Calculated properties

BiInF6 (R-3) / r2SCAN meta-GGA / formation energy: -2.65 eV atom⁻¹
KCoSe2 (R3m) / HSE06 hybrid DFT / calculated Eg: 1.48 eV
Ga3AlPAs3 (Amm2), +0.75% biaxial strain in the (001) plane / GFN1-xTB (tight binding) / volume per atom: 23.2 Å^3/atom
NaBTiO4 (I-4) / GGA-PBEsol / minimum optical phonon frequency ω_min at the Γ point (imaginary modes negative): 122.3 cm-1
Cs2PdC2 (P-3m1) / DSH / calculated direct gap Eg,dir: 3.309 eV
Hf3S4Se2 (P3m1) / r2SCAN+D3(BJ) / volume per atom: 23.3 Å^3/atom
KBiSSe (R3m) / r2SCAN meta-GGA / volume per atom: 28.9 Å^3/atom
beta-vanadium(V) oxide / HSE06+D3(BJ) / calculated direct gap Eg,dir: 3.344 eV [experiment: V2O5 (Pmmn): smallest direct gap 2.3 eV (powder, diffuse reflectance)]